Computed values

trigonal HfZrS₂Te₂ (space group P3̄m1, no. 164), +1.5% biaxial strain in the (0001) plane / vdW-DF / volume 29.4 Å³/atom
rhombohedral TeO₃ (tellurium trioxide) (space group R3̄c, no. 167), -1.2% biaxial strain in the (0001) plane / PET-OMat-S (machine-learned potential) / volume 12.0 Å³/atom; vs experiment: unstrained TeO3 (R-3c): volume 11.35 Å³/atom (diffraction)